{"compound": "Pb3Sn2SSe4", "space_group": "I4/mmm", "method": "optPBE-vdW", "calculated band gap [eV]": 0.00}
{"compound": "KBiSe2 (potassium bismuth selenide)", "space_group": "R3m", "method": "BLYP", "calculated band gap [eV]": 1.07, "measured": "KBiSe2 (R-3m): band gap 1.09 eV (powder, diffuse reflectance)"}
{"compound": "BaCu2Te2", "space_group": "Pnma", "system": "(010) surface, 6.6 Å film", "method": "GGA-PBEsol", "calculated band gap [eV]": 0.76}
{"compound": "BaPdAs (barium palladium arsenide)", "system": "thin film exposing the (11-20) face, about 9 Å thick, with Ni for the outermost Pd", "method": "HSE", "calculated band gap [eV]": 0.00}
{"compound": "Mn2Fe2Co", "space_group": "R3m", "system": "(11-20) surface, 4.8 Å film", "method": "GGA-PBEsol", "remark": "doubtful", "calculated band gap [eV]": 0.00}
{"compound": "SrRuP", "space_group": "P4/nmm", "system": "(100) surface, 4.0 Å film", "method": "r2SCAN+SOC", "calculated band gap [eV]": 0.00}
{"compound": "Ta4WMo", "system": "(110) film, about 9 Å thick, with Fe for the outermost W", "method": "HSE", "calculated band gap [eV]": 0.00}
{"compound": "TaPt5", "system": "(110) film, about 14 Å thick ({311} on the underlying cubic axes)", "method": "HISS", "calculated band gap [eV]": 0.00}
{"compound": "intermetallic CoSn4", "space_group": "I41/acd", "system": "(001) facet, 5.8 Å film", "method": "HSE", "calculated band gap [eV]": 0.00}
{"compound": "intermetallic Ir4Rh3", "space_group": "I4/mmm", "system": "(101) facet, 8.0 Å film", "method": "r²SCAN", "calculated band gap [eV]": 0.00}
{"compound": "PbCd3Se2Te2", "space_group": "Pmm2", "method": "r²SCAN", "calculated band gap [eV]": 1.19}
{"compound": "intermetallic MoRu3Al2", "space_group": "P4/mmm", "system": "(101) facet, 8.5 Å film", "method": "HSE", "calculated band gap [eV]": 0.00}
{"compound": "SnInSbTe4", "space_group": "R3m", "system": "sheet, 2 layers", "method": "LDA", "remark": "doubtful: the gap is so narrow that the bands may be crossed or inverted", "calculated band gap [eV]": 0.07}
{"compound": "NpN (neptunium nitride)", "space_group": "Fm-3m", "system": "(001) facet, 4.8 Å film", "method": "HISS", "calculated band gap [eV]": 0.00, "measured": "bulk NpN (NaCl type, Fm-3m): band gap 0 eV (metallic, no gap)"}
{"compound": "As4O2SeS3", "space_group": "Cm", "method": "HSE06+D3", "calculated band gap [eV]": 1.90}
{"compound": "Ti5C4O", "space_group": "Immm", "system": "(001) facet, 7.6 Å film", "method": "LDA", "calculated band gap [eV]": 0.00}
{"compound": "intermetallic CoPtCu", "space_group": "I4mm", "method": "LDA", "calculated band gap [eV]": 0.00}
{"compound": "LaAuSi (lanthanum gold silicide)", "space_group": "P-6m2", "method": "HSE", "calculated band gap [eV]": 0.00}
{"compound": "intermetallic Ba3Al4", "space_group": "Immm", "system": "(100) facet, 11.4 Å film", "method": "HISS", "calculated band gap [eV]": 0.00}
{"compound": "intermetallic Ti2WNi", "space_group": "P4/mmm", "system": "(110) facet, 10.9 Å film", "method": "TM", "calculated band gap [eV]": 0.00}
{"compound": "Pb5S3SeTe", "space_group": "Imm2", "system": "(100) facet, 4.3 Å film", "method": "HISS+SOC", "calculated band gap [eV]": 1.20}
{"compound": "PbCd3SSe3", "space_group": "Pmm2", "method": "BLYP", "calculated band gap [eV]": 1.00}
{"compound": "CoPdP (cobalt palladium phosphide)", "space_group": "P4/nmm", "system": "(100) facet, 5.3 Å film", "method": "PBEsol+DMFT", "calculated band gap [eV]": 0.00}
{"compound": "L21 ScPd2In", "system": "(110) facet, 4.6 Å film", "method": "HISS", "calculated band gap [eV]": 0.00}